compound  symmetry  system  method  remark  result  experimental value
MgNbSb  P4/nmm, #129  -  MS-B86bl  -  E_form -0.29 eV/atom  -
CuNi₂Zr  I4/mmm, #139  -  HSE  -  lowest zone-center optical phonon frequency (negative if imaginary) 141.7 cm-1  -
Al₂Co₃Cu  P4mm, #99  +1.5% (001) biaxial strain  OFR2  -  electronic DOS in a window of about ±0.2 eV centered on the Fermi energy 0.673 states/eV per atom; DOS spin polarization near E_F -36.54 %; maximum spin magnetic moment on a single atom 1.496 μB; energy relative to the unstrained structure 1.841 meV atom⁻¹; ⟨σ_∥⟩ (tension positive) 2.242 GPa  -
MoRhCu4  F-43m  -  PET-OMAD-S (machine-learned potential)  -  volume per atom 12.2 Å^3/atom  -
AsBaO₆ScSr  F4̄3m, #216  -  MACE-MPA-0 (machine-learned potential)  -  G_VRH 97.74 GPa; VRH Young's modulus 240.8 GPa; second-order elastic constant C11 263.2 GPa; second-order elastic constant C12 93.00 GPa; second-order elastic constant C44 107.2 GPa; ν_H 0.232  -
ordered Si₀.₅Ge₀.₃₇₅Sn₀.₁₂₅  Pm, #6  -  PET-OMAD-S (machine-learned potential)  -  volume per atom 22.6 Å^3/atom  -
Ta3Ru2In3  P-62m  -  r2SCAN+D3(BJ)+SOC  -  volume per atom 17.9 Å^3/atom  -
Ru2Ge  P-62m  -  GGA-PBEsol  -  calculated band-gap energy 0.00 eV  -
BiBr₃Cl₃Li₂Rb  P1, #1  +0.5% (100) biaxial strain  GGA-PBEsol  -  energy relative to the unstrained structure 0.114 meV atom⁻¹; ⟨σ_∥⟩ (tension positive) 0.117 GPa  -
AlInPSb  Pmm2, #25  ε_biax = -3% in the (001) plane, all other strains zero  r2SCAN0  -  calculated band-gap energy 1.68 eV  -
BrHfI₅Rb₂  I4mm, #107  in the unit cell of Cs₂HfBrI₅  HSE  -  calculated band-gap energy 3.10 eV  -
GeMn₂Pt  P4/mmm, #123  -  GGA-PBEsol  without LO-TO splitting  highest-frequency Γ mode without LO–TO splitting 272 cm-1  -
AsGa₃P₂  I4̄m2, #119  -  GGA-PBEsol  -  volume per atom 20.9 Å^3/atom  -
ordered Mg₀.₆Zn₀.₄Se  I4̄m2, #119  -  EV93  -  harmonic average of the effective mass of holes over crystal directions 0.510 m_e  -
Ga₃HfZn₃  R3̄m, #166  -  r2SCAN+SOC  -  E_form -0.19 eV/atom  -
Ni₂Si₃  P6₃/mmc, #194  -  rMS-RPBEl  -  volume per atom 12.9 Å^3/atom  -
Zn2SnGeN4  I-4  -  HSE  -  E_form -0.10 eV/atom  -
Ga₂MgSe₄  I4̄2m, #121  -  EV93  -  calculated band-gap energy 1.78 eV  Ga2MgSe4 (defect chalcopyrite-like, tetragonal, I-4): band gap = 2.96 eV (powder, 300 K, UV-Vis-NIR diffuse reflectance)
Hg₇MgSSe₇  P3m1, #156  -  PET-OMAD-S (machine-learned potential)  -  G_VRH 12.55 GPa; VRH Young's modulus 34.74 GPa; second-order elastic constant C11 67.57 GPa; second-order elastic constant C12 44.97 GPa; second-order elastic constant C13 36.17 GPa; second-order elastic constant C33 78.18 GPa  -
Ni₂PdPt  P4/mmm, #123  -  HSE  -  lowest zone-center optical phonon frequency (negative if imaginary) 128.7 cm-1  -
Al₄AsGa₃P₆  R3m, #160  -  r2SCAN+rVV10  -  conduction-band effective mass 0.34 m_e  -
Pb₅SSe₃Te  I4mm, #107  ε_[001] = -1.5%, uniaxial  GGA-PBEsol  -  energy relative to the unstrained structure 1.781 meV atom⁻¹; σ (uniaxial, tension positive) -1.500 GPa  -
MoNb₂  Cmcm, #63  -  GGA-PBEsol  without LO-TO splitting  highest-frequency Γ mode without LO–TO splitting 257 cm-1  -
Ta2NbWCu2  Cmmm  -  GGA-PBEsol  -  lowest zone-center optical phonon frequency (negative if imaginary) 44.30 cm-1  -